rev-vdW-DF2 run on brucite-type H2FeO2, 2D sheet, 5 monolayers finished: largest spin moment on one atom = 3.610 μB
PET-MAD-S 1.6 (machine-learned potential) run on trigonal CuSi2P3(11-20) slab (space group P3m1), d_slab = 5.6 Å finished: surface energy = 0.6 J/m2
GGA-PBEsol run on rutile MgF2 (space group P42/mnm), (100) surface, 9.3 Å film finished: theoretical band gap = 6.5 eV; vs lab value: bulk MgF2 (P42/mnm): optical gap 11.8 eV (single crystal, approximate one-photon absorption edge)
DFT-LDA run on rhombohedral ordered In0.4Al0.6As (space group R3m) (remark: doubtful: it includes the strain energy of another functional's geometry) finished: energy of formation = -0.4 eV/atom
GGA-PBEsol run on Ga3Al5P8 (space group P3m1), O substituting for P (next to 2 Al and 2 Ga), 1 in 16 finished: substitution energy = -1.6 eV
LAK run on orthorhombic ordered W0.5Mo0.5O3 (space group Pmc2_1) finished: hole mass (harmonic mean over directions) = 1.708 m_e
SevenNet-l3i5 (machine-learned potential) run on B2 CoAl (space group Pm-3m), neutral missing cobalt atom, supercell of 32 atoms, under cobalt-rich conditions finished: defect formation energy = 1.0 eV
GGA-PBE run on monoclinic ordered Ta0.25Nb0.75AsO5 (space group Pm) finished: theoretical band gap = 2.5 eV
SevenNet-l3i5 (machine-learned potential) run on orthorhombic SrCaNbTiO6 (space group Pmmm) finished: highest zone-centre vibration of the computed cell = 712.8 cm⁻¹
PET-MAD-S 1.6 (machine-learned potential) run on monoclinic IrPtSi2 (space group Cm), neutral missing iridium atom (site 3 of 3), relative to the pure elements, supercell of 32 atoms finished: defect formation energy = 2.5 eV
GFN1-xTB (tight binding) run on trigonal Si4Ge2CSn (space group P3m1) (remark: doubtful: the cell and its end members may not have kept one structure) finished: energy of mixing from Si4Ge3Sn and Si4C3Sn in the P3m1 structure = 153.0 meV/atom
GGA-PBE run on rhombohedral WSSe (space group R3m), 2D sheet, 3 monolayers finished: mean electron mass = 0.67 m_e
GGA-PBEsol run on monoclinic GaAlO3, substitutional zinc on the gallium site, 1-in-6 replacement finished: largest spin moment on one atom = 0.129 μB
SCAN run on monoclinic MoW2S6 (space group Cm), 2D sheet, 1-layer slab finished: hole mass (harmonic mean over directions) = 0.528 m_e
SevenNet-l3i5 (machine-learned potential) run on rhombohedral CdGePAs (space group R3m) finished: elastic constant C44 = 14.82 GPa, Poisson's ratio (Hill average) = 0.338, longitudinal speed of sound in a polycrystal = 3.801 km/s, transverse speed of sound in a polycrystal = 1.879 km/s, elastic Debye temperature = 212.9 K
GGA-PBE run on hexagonal Mg3SeTe2(10-10) slab (space group P6_3mc), d_slab = 3.9 Å finished: ionization energy = 5.7 eV
WC run on rhombohedral B2NP (space group R3m) finished: theoretical smallest direct gap = 1.325 eV
SCAN run on monoclinic ordered Sn0.125Si0.875C (space group Pm), neutral carbon self-interstitial, supercell of 32 atoms finished: net spin moment of the cell = 1.969 μB, largest spin moment on one atom = 0.416 μB
GGA-PBE run on monoclinic ordered Ge0.5Si0.5O2(001) slab (space group P2_1/c), d_slab = 4.7 Å finished: ionization energy = 8.2 eV
r²SCAN+rVV10 run on monoclinic NbVO5(010) slab (space group Cm), d_slab = 9.2 Å finished: ionization energy = 7.0 eV
r²SCAN+D3(BJ) run on MgHgSe2 (space group R3m), (11-20) surface, 4.3 Å film (remark: doubtful: it includes the strain energy of another functional's geometry) finished: surface energy = 0.4 J/m2
PET-OMat-S (machine-learned potential) run on diamond-cubic Ge(001) slab, d_slab = 5.7 Å, hydrogen termination finished: surface energy relative to the bulk and H2 molecules = 0.465 J/m²
GGA-PBE run on rhombohedral RbLaO2 (space group R-3m), neutral oxygen self-interstitial, supercell of 28 atoms finished: theoretical widest gap near the Fermi level = 3.485 eV, theoretical gap between filled and empty levels = 3.485 eV
GGA-PBEsol run on Al3Zn (space group P63/mmc) finished: theoretical band gap = 0.0 eV
HSE run on tetragonal ordered Zr0.5Ti0.5O2(100) slab (space group I-4m2), d_slab = 7.8 Å finished: theoretical smallest direct gap = 4.929 eV; vs lab value: bulk Zr0.5Ti0.5O2 (alloy, Pbcn): band gap 3.65 eV (diffuse reflectance at room temperature)
PBE+D3(BJ) run on rhombohedral CNH6F (space group R3m), 2D sheet, 3 monolayers finished: cleavage energy = 0.6 J/m2
GGA-PBEsol run on PbGe3 (space group Cmcm) finished: volume = 27 Å³/atom
LDA+U run on cubic SrZrO3 (space group Pm-3m) finished: shear modulus (Hill average) = 98.80 GPa, Young's modulus (Hill average) = 249.8 GPa, elastic constant C11 = 371.6 GPa, elastic constant C12 = 78.73 GPa, elastic constant C44 = 75.54 GPa, Poisson's ratio (Hill average) = 0.264; vs lab value: SrZrO3 (Pnma): Poisson's ratio 0.25; SrZrO3 (perovskite, Pnma): Young's modulus 170 GPa
GGA-PBE run on orthorhombic K2Au3 (space group Immm) finished: theoretical band gap = 0.0 eV
GGA-PBE run on FeSi-type RuSi (space group P213) finished: theoretical widest gap near the Fermi level = 0.226 eV, theoretical gap between filled and empty levels = 0.226 eV; vs lab value: band gap 0.31 eV (activated resistivity)
MACE-MPA-0 (machine-learned potential) run on hexagonal LuThAl6(11-20) slab (space group P-6m2), d_slab = 15.7 Å finished: surface energy = 1.1 J/m2
SevenNet-l3i5 (machine-learned potential) run on cubic ordered SrZr0.5Ti0.5O3 (space group Fm-3m) finished: bulk modulus = 160 GPa